Computed values

At the DFT (PBEsol) level, Au3Ag5 (#6) shows a minimum first-shell distance around Au of 2.852 Å and a first-shell Au bond distance (max.) of 2.904 Å.
According to MACE-MPA-0 (machine-learned potential), Ga3P2As (#156) has a bulk modulus B of 78 GPa.
According to PET-OMat-S (machine-learned potential), alpha-chromic oxide (+1% equibiaxial strain in (0001)) has an average volume per atom of 10 Å3/atom. As measured, unstrained Cr2O3 (R-3c) has a volume of 9.64 Å³/atom (diffraction).
According to DFT (PBEsol), TaVC2 (#123) has a bulk modulus B of 328 GPa.
At the DFT (PBEsol) level, fluorite-type CuAl2 (Fm-3m) shows a crystallographic density Dx of 4.147 g/cm³, an average nearest-neighbor distance of 2.482 Å, an a-axis length of 5.731 Å and an average Cu-site bond length (8 nearest neighbors) of 2.482 Å. Experiment gives CuAl2 (θ, tetragonal, I4/mcm) a density of 4.34 g/cm³.
According to DFT (PBEsol), Ga6InAlN8 (#111) (+1% equibiaxial strain in (001)) has an average volume per atom of 12 Å3/atom.
According to RPBE, CoAgAl (I4mm) (-0.8% uniaxial strain along [001]) (remark: doubtful) has a DOS within ~0.2 eV of EF of 0.484 states/eV per atom.
At the DFT (PBEsol) level, Ni (Fm-3m) (-0.8% uniaxial strain along [001]) shows an average volume per atom of 10 Å3/atom. As measured, unstrained Ni (Fm-3m) has a volume of 10.94 Å³/atom (diffraction).
At the MACE-MPA-0 (machine-learned potential) level, LiAlNb2O6 (#25) (remark: without LO-TO splitting) shows a highest optical phonon frequency at Γ of 885 1/cm.
According to DFT (PBEsol), Mg2InAl3O8 (Cm) (-2.4% biaxial strain in the (100) plane) has an energy relative to the unstrained structure of 14.19 meV atom⁻¹ and an average in-plane stress (tensile positive) of -9.174 GPa.
At the DFT (PBE) level, BaCo2Bi2O (#123) (-2.25% equibiaxial strain in (001)) shows a DOS within ~0.2 eV of EF of 1.083 states/eV per atom, a DOS spin polarization near EF of -32.22 %, a largest local spin magnetic moment μ_spin of 1.318 μ_B, an energy relative to the unstrained structure of 7.315 meV atom⁻¹ and an average in-plane stress (tensile positive) of -2.221 GPa.
At the DFT-LDA level, TaVN2 (P3m1) (-2% uniaxial strain along [0001]) shows a calculated band gap of 0.0 eV.